DFT results

crystal  space group  case  method  remark  result  measured
BaSc2B2O7  Cmcm  -  HSEsol  -  computed smallest direct gap 6.506 eV  -
CoCu3  P4/nmm  -  SevenNet-0 (machine-learned potential)  -  formation energy 0.0 eV/atom  -
ordered Zr0.2Ti0.8Se2  P-3m1  -  rVV10  -  formation energy -1.1 eV/atom  -
chalcopyrite silver thiogallate  I-42d  -0.8% biaxial strain in the (110) plane  HSE06  -  strain normal to the (110) plane 0.722 %  -
TaWS5  C2/c  at 4.5 GPa  r2SCAN  -  density of states within about 0.4 eV of the Fermi level 0.481 states/eV per atom  -
LiAgAl2Se4  I-42m  -  BLYP  -  volume 26 Å³/atom  -
Ag2CdSiTe4  Aem2  -  optPBE-vdW  doubtful: it includes the strain energy of another functional's geometry  energy relative to the I-42m order 59.48 meV/atom  -
AgW3  Fm-3m  -  PBEsol  -  density of states within about 0.2 eV of the Fermi level 1.186 states/eV per atom  -
TiAl2  Cmmm  +4.5% shear strain between [001] and [010]  MACE-MPA-0 (machine-learned potential)  -  energy relative to the unstrained cell 9.926 meV/atom; shear stress 4.491 GPa  -
tetragonal ZnV2O4  -  at 2 GPa  BEEF-vdW  -  net magnetic moment 0.0 μB/atom  -
okayamalite (Ca2B2SiO7)  -  -  PBEsol  doubtful  hole mass (harmonic mean over directions) 4.403 m_e  -
Zr2Te  P6_3/mmc  -  BLYP  -  density of states within about 0.2 eV of the Fermi level 0.569 states/eV per atom  -
RbAuSe  Cmcm  +2% biaxial strain in the (001) plane, other dimensions held  PBEsol  -  mean distance to the nearest neighbour 2.780 Å; shortest distance from Rb to its first shell of neighbours 3.491 Å; longest distance from Rb to its first shell of neighbours 4.147 Å  -
HfNb3Co8Al4  Pm-3m  -  PBEsol+DMFT  -  largest lasting moment of a d shell in the paramagnet 0.506 μB; largest instantaneous moment of a d shell 1.702 μB; mass enhancement of the quasiparticles 1.944  -
K2Sb2TeSe3  P1  -  PBEsol  -  mean electron effective mass 0.30 m_e  -
Cs2PdO2  Immm  -  MACE-MPA-0 (machine-learned potential)  -  formation energy -1.0 eV/atom  -
Ti6PdSe2  P-62m  -  SCAN  -  density of states within about 0.2 eV of the Fermi level 0.498 states/eV per atom  -
Mg6RhPt5  Cmmm  -4.5% uniaxial strain along [010]  r2SCAN  -  volume 15 Å³/atom  -
Sc4BiSe3  Pmmm  -  PBEsol  -  density of states within about 0.2 eV of the Fermi level 0.550 states/eV per atom  -
V5Ge  P-62m  -  LDA  doubtful: it includes the strain energy of another functional's geometry  formation energy 0.0 eV/atom  -
ordered NaSi0.75Ge0.25  Pmm2  +1% biaxial strain in the (010) plane  PET-OMAD-S (machine-learned potential)  -  volume 24 Å³/atom  -
HfPd3  Pm-3m  -  MACE-MPA-0 (machine-learned potential)  -  volume 16 Å³/atom  HfPd3 (P63/mmc): volume 15.57 Å³/atom (diffraction)
TiVO4  I4_1md  +2% uniaxial strain along [100], other dimensions held  MGGAC  -  net magnetic moment 0.2 μB/atom  -
ErIrSi3  I4mm  -  r2SCAN  -  density of states within about 0.2 eV of the Fermi level 1.102 states/eV per atom; spin polarisation near the Fermi level -79.25 %; largest spin moment on one atom 2.566 μB  -